AgAuIn$_2$O$_4$ (space group #187) | GGA-PBEsol | shear modulus (Hill average) 32.39 GPa | Young's modulus (Hill average) 89.66 GPa | elastic constant C11 169.6 GPa | elastic constant C12 78.12 GPa | elastic constant C13 101.3 GPa | elastic constant C33 324.7 GPa
MgHgZnTe$_3$ (space group #44), chlorine replacing tellurium (next to 2 Hg and 2 Zn), 16.7% Cl doping | revPBE | theoretical widest gap near the Fermi level 0.527 eV | theoretical gap between filled and empty levels 0.000 eV
Pb$_2$SSe (11$\bar{2}$0) (space group #156), 10.1 Å thick layer | GGA-PBEsol | mean distance to the nearest neighbour 2.749 Å | distance between the film's outermost nuclei 7.686 Å | shortest distance between two atoms 2.643 Å
RbYCdN$_2$ (space group #16) | optB88-vdW | hole mass (harmonic mean over directions) 2.427 m_e
Cu3Bi2 (space group P-3m1), sheet, 1 layer | PBE+D3(BJ) | work function 4.28 eV
rock-salt CsCl (space group Fm-3m), Se substituting for Cl, 1 in 16 | WC | net spin moment of the cell 1 μB | largest spin moment on one atom 0.877 μB
NbW$_3$Se$_8$ (space group #187), neutral tungsten vacancy (site 2 of 2), 36 atoms per supercell | DFT-LDA | density of states within about 0.4 eV of the Fermi level 0.482 states/eV per atom
Fe14CoPd (space group Pm-3m) | WC (remark: doubtful: it includes the strain energy of another functional's geometry) | energy of mixing from Fe7Co and Fe7Pd in the Im-3m structure -11.06 meV/atom
rooseveltite (BiAsO$_4$), neutral interstitial hydrogen atom, relative to the pure elements, supercell of 24 atoms | WC (remark: doubtful: it includes the strain energy of another functional's geometry) | defect formation energy 0.31 eV
In$_2$GaSeS$_3$ (space group #156), 2D form, 1 monolayer | r2SCAN+D3(BJ) (remark: doubtful) | work function 4.27 eV
LiSc2Ga2 (space group P4/mbm), Hf substituting for Sc, 1 in 12 | GGA-PBE | lattice constant a 6.844 Å | lattice constant c 4.137 Å | mean distance from the doped site to its 15 nearest neighbours 3.198 Å | change in volume per atom -0.667 %
CoNiAl2, (110) film, about 10 Å thick, with In for the outermost Al | GGA-PBE | work function 4.09 eV
FeCo$_5$ (space group #187), manganese replacing iron, 25% Mn doping | DFT-LDA (remark: doubtful) | density of states within about 0.4 eV of the Fermi level 1.204 states/eV per atom | spin polarisation near the Fermi level -17.87 % | net spin moment of the cell 32.63 μB | largest spin moment on one atom 1.922 μB
Ga2AlP2As (space group Imm2), (010) surface, 3.9 Å film | PBE0@PBE | theoretical band gap 3.39 eV
strontianite (SrCO3) (space group Pnma), (001) surface, 12.6 Å film | PBEsol+D3(BJ) (remark: doubtful: it includes the strain energy of another functional's geometry) | surface energy 0.99 J/m²
Al$_2$O$_3$ (space group #160), nitrogen replacing oxygen (site 2 of 3), doped with 8.33% nitrogen and biaxially strained by -2% in the (0001) plane | HSE06@PBE | theoretical widest gap near the Fermi level 2.838 eV | theoretical gap between filled and empty levels 1.982 eV | net spin moment of the cell 1 μB | largest spin moment on one atom 0.245 μB [expt.: undoped Al2O3 (α, R-3c): band gap = 8.8 eV (direct)]
Sc$_2$O$_3$ (space group #164) | GGA-PBEsol | lattice constant a 3.362 Å | lattice constant c 5.550 Å
GaAlN$_2$ (space group #156), zinc replacing gallium, substituted fraction x = 1/9 | GGA-PBE | lattice constant a 3.168 Å | lattice constant c 5.170 Å | mean distance from the doped site to its 4 nearest neighbours 2.025 Å | change in volume per atom 0.314 %
pyrite-type ZnS$_2$ (001), 9.0 Å thick layer | MACE-MPA-0 (machine-learned potential) | surface energy 0.21 J/m²
KTaO$_3$ (space group #148) | BLYP | volume 16.2 Å³ per atom [expt.: KTaO3 (Pm-3m): volume = 12.69 Å³/atom (298 K, diffraction)]
GaIn$_2$P$_2$As (space group #8) | r2SCAN meta-GGA | density 4.891 g/cm³ | mean distance to the nearest neighbour 2.488 Å | lattice constant a 18.02 Å | lattice constant b 4.112 Å | lattice constant c 8.210 Å | β of the conventional cell 103.2 °
orthorhombic tridymite (SiO$_2$) (space group #20), (110) face, 4.4 Å thick layer | DFT-LDA | ionization potential 8.62 eV [expt.: SiO2 (amorphous): ionisation energy = 9.4 eV]
TiSi$_3$C$_4$ (11$\bar{2}$0) (space group #156), 7.8 Å thick layer | AM05 | ionization potential 4.45 eV
eta-AuSn$_4$ (001) (space group #68), 12.9 Å thick layer | GGA-PBEsol | work function 4.23 eV
Ge$_6$TeSe$_5$ (space group #8), neutral germanium vacancy (site 3 of 4), relative to the pure elements, supercell of 36 atoms | GGA-PBEsol | defect formation energy 0.68 eV
ZrPt$_3$Si$_4$ (space group #6), neutral zirconium vacancy, relative to the pure elements, supercell of 32 atoms | PET-MAD-S 1.6 (machine-learned potential) | defect formation energy 2.06 eV
Hf2Se3S (space group P-3m1) | r2SCAN+rVV10 | shear modulus (Hill average) 25.05 GPa | Young's modulus (Hill average) 60.98 GPa | elastic constant C11 133.5 GPa | elastic constant C12 26.44 GPa | elastic constant C13 8.48 GPa | elastic constant C33 36.22 GPa
SnS (010) (space group #62), 8.0 Å thick layer | r2SCAN meta-GGA (remark: doubtful: it includes the strain energy of another functional's geometry) | surface energy 0.35 J/m²
GdRuPdSi$_2$ (100) (space group #119), 6.1 Å thick layer | GGA-PBE | net moment 1.42 μB per atom
orthorhombic PdSi (010), 6.9 Å thick layer | GGA-PBEsol | density of states within about 0.2 eV of the Fermi level 0.368 states/eV per atom
tetragonal CsO2 (space group I4/mmm), (001) surface, 7.1 Å film | r2SCAN meta-GGA | density of states within about 0.2 eV of the Fermi level 2.202 states/eV per atom
Zr$_3$HfSe$_8$, chlorine replacing selenium (site 2 of 6) in a sheet, substituted fraction x = 1/24 | r2SCAN meta-GGA | lattice constant a 3.795 Å | lattice constant b 10.67 Å | height between the outermost atoms 6.132 Å | mean distance from the doped site to its 4 nearest neighbours 2.849 Å | change in area per atom 0.173 %